{"formula": "NaSiTe2", "sg": "P-42_1c, #114", "xc": "DFT (PBEsol)", "formation energy [eV/atom]": -0.36}
{"formula": "PbPd2Nd2", "sg": "P4/mbm, #127", "xc": "r2SCAN meta-GGA", "formation energy [eV/atom]": -0.87}
{"formula": "pyrite-type SiO2", "xc": "r2SCAN meta-GGA", "formation energy [eV/atom]": -2.47, "experiment": "SiO2 (phase not stated): formation enthalpy -910.9 kJ/mol (298.15 K, solid)"}
{"formula": "Co2FeAl", "sg": "Fm-3m", "xc": "r2SCAN meta-GGA", "formation energy [eV/atom]": -0.39, "experiment": "Co2FeAl (alloy, Pm-3m): formation enthalpy -90 kJ/mol (298 K, high-temperature direct synthesis calorimetry)"}